{"formula": "tetragonal ordered Ta₂.₅Nb₀.₅C₂", "sg": "P4/m", "xc": "BEEF-vdW", "volume [Å³ per atom]": 12.2}
{"formula": "tetragonal Mg₂Rh₂P", "sg": "P4/mbm", "xc": "r2SCAN+SOC", "volume [Å³ per atom]": 15.7}
{"formula": "hexagonal La₂Pd₂GeAs", "sg": "P6̄m2", "xc": "hybrid DFT (HSE06)", "volume [Å³ per atom]": 22.7}
{"formula": "ZnAgCu", "sg": "I4mm", "xc": "DFT (PBEsol)", "volume [Å³ per atom]": 13.8}
{"formula": "tetragonal LaScPt₂Zn", "sg": "I4̄m2", "case": "(001) in-plane biaxial strain of +1.5%", "xc": "PET-OMAD-S (machine-learned potential)", "volume [Å³ per atom]": 20.7}
{"formula": "tetragonal Sc₂RuIn", "sg": "P4/mmm", "xc": "LDA+SOC", "volume [Å³ per atom]": 18.2, "lab value": "volume = 19.23 Å³/atom (293 K, diffraction)"}
{"formula": "orthorhombic BaCdAu₂Zn", "sg": "F222", "xc": "hybrid DFT (HSE06)", "volume [Å³ per atom]": 25.0}
{"formula": "orthorhombic Sr₂MgSe₃", "sg": "Immm", "xc": "hybrid DFT (HSE06)", "volume [Å³ per atom]": 27.4}
{"formula": "cubic BaSi₂", "sg": "P4₃32", "case": "ε_[001] = +0.5%, uniaxial", "xc": "DFT (PBEsol)", "volume [Å³ per atom]": 24.7, "lab value": "unstrained BaSi2 (P-3m1): volume = 25.20 Å³/atom (diffraction)"}
{"formula": "triclinic BaGa₂SiSe₆", "sg": "P1", "xc": "DFT-LDA", "volume [Å³ per atom]": 24.9}
{"formula": "chalcopyrite ZnSnAs₂", "case": "(001) in-plane biaxial strain of +1%", "xc": "DFT-LDA", "volume [Å³ per atom]": 24.5, "lab value": "unstrained ZnSnAs2 (I-42d): volume = 25.04 Å³/atom (diffraction)"}
{"formula": "MgTa2O6", "sg": "P42/mnm", "case": "+1.5% biaxial strain in the (001) plane", "xc": "PET-OMat-S+D3(BJ) (machine-learned potential)", "volume [Å³ per atom]": 11.8, "lab value": "unstrained MgTa2O6 (P42/mnm): volume = 11.38 Å³/atom (diffraction)"}